DFT results

## LiPbSn (space group P63/mmc)
MACE-MPA-0 (machine-learned potential) results
remark: without LO-TO splitting
highest phonon wavenumber at q = 0 (without LO–TO splitting): 191 cm^-1

## LaYO3 (lanthanum yttrium oxide) (space group R-3c)
DFT (PBEsol) results
remark: without LO-TO splitting
highest phonon wavenumber at q = 0 (without LO–TO splitting): 630 cm^-1

## Al2CTe (space group R3m), sheared by +4.5% between the [1-100] and [0001] axes
DFT (PBEsol) results
remark: without LO-TO splitting
highest phonon wavenumber at q = 0 (without LO–TO splitting): 684 cm^-1

## LiAsO2 (lithium metaarsenite) (space group R-3m)
MACE-MPA-0 (machine-learned potential) results
remark: without LO-TO splitting
highest phonon wavenumber at q = 0 (without LO–TO splitting): 422 cm^-1

## Ge11Si (space group P3m1)
DFT (PBE) results
remark: without LO-TO splitting
highest phonon wavenumber at q = 0 (without LO–TO splitting): 370 cm^-1

## antifluorite lithium telluride, pressure: 2 GPa
DFT (PBEsol) results
remark: without LO-TO splitting
highest phonon wavenumber at q = 0 (without LO–TO splitting): 332 cm^-1

## CsBiO2 (space group C2/c)
r2SCAN meta-GGA results
remark: without LO-TO splitting
highest phonon wavenumber at q = 0 (without LO–TO splitting): 567 cm^-1

## Sb2Te3 (antimony tritelluride), sheet, in-plane εxx = εyy = +1.5%
DFT (PBEsol) results
remark: without LO-TO splitting
highest phonon wavenumber at q = 0 (without LO–TO splitting): 172 cm^-1

## CrZrCN (space group P4/mmm)
DFT (PBEsol) results
remark: without LO-TO splitting
highest phonon wavenumber at q = 0 (without LO–TO splitting): 660 cm^-1

## K2SbNbO6 (space group Fm-3m)
DFT (PBE) results
remark: without LO-TO splitting
highest phonon wavenumber at q = 0 (without LO–TO splitting): 794 cm^-1

## antifluorite lithium selenide
r²SCAN+D3(BJ) results
remark: without LO-TO splitting
highest phonon wavenumber at q = 0 (without LO–TO splitting): 362 cm^-1

## InAl3P2Sb2 (space group R3m)
SevenNet-0 (machine-learned potential) results
remark: without LO-TO splitting
highest phonon wavenumber at q = 0 (without LO–TO splitting): 424 cm^-1

## NaAgTaNbO6 (space group R3)
MACE-MPA-0 (machine-learned potential) results
remark: without LO-TO splitting
highest phonon wavenumber at q = 0 (without LO–TO splitting): 746 cm^-1

## MnCoNi6 (space group C2/m)
MACE-MPA-0 (machine-learned potential) results
remark: without LO-TO splitting
highest phonon wavenumber at q = 0 (without LO–TO splitting): 247 cm^-1

## Pb4S2SeTe (space group I-4m2)
MACE-MPA-0 (machine-learned potential) results
remark: without LO-TO splitting
highest phonon wavenumber at q = 0 (without LO–TO splitting): 185 cm^-1

## rock-salt lanthanum antimonide, (001)-plane biaxial strain: +1%
DFT (PBE) results
remark: without LO-TO splitting
highest phonon wavenumber at q = 0 (without LO–TO splitting): 121 cm^-1

## A15 Ta3Au (space group Pm-3n)
DFT (PBE) results
remark: without LO-TO splitting
highest phonon wavenumber at q = 0 (without LO–TO splitting): 209 cm^-1

## K2BiNbO6 (space group P4/mmm)
SevenNet-0 (machine-learned potential) results
remark: without LO-TO splitting
highest phonon wavenumber at q = 0 (without LO–TO splitting): 616 cm^-1

## HfSnO4 (space group Cmmm)
WC results
remark: without LO-TO splitting
highest phonon wavenumber at q = 0 (without LO–TO splitting): 757 cm^-1

## Ta3Si (space group Pm-3n), constrained to the V3Si lattice
DFT (PBEsol) results
remark: without LO-TO splitting
highest phonon wavenumber at q = 0 (without LO–TO splitting): 436 cm^-1

## MoRhCo2 (space group P3m1)
SevenNet-0 (machine-learned potential) results
remark: without LO-TO splitting
highest phonon wavenumber at q = 0 (without LO–TO splitting): 247 cm^-1

## Ge2Bi2SeTe4 (space group Cm)
MACE-MPA-0 (machine-learned potential) results
remark: without LO-TO splitting
highest phonon wavenumber at q = 0 (without LO–TO splitting): 161 cm^-1

## chalcopyrite zinc germanium arsenide, uniaxial [001] strain of +1.5%
DFT (PBE) results
remark: without LO-TO splitting
highest phonon wavenumber at q = 0 (without LO–TO splitting): 254 cm^-1
experimental value: unstrained ZnGeAs2 (I-42d): highest zone-centre phonon 276 cm⁻¹ (room-temperature micro-Raman)

## Sn2Cd2Se3Te (space group Pmmm)
PET-OMat-S (machine-learned potential) results
remark: without LO-TO splitting
highest phonon wavenumber at q = 0 (without LO–TO splitting): 128 cm^-1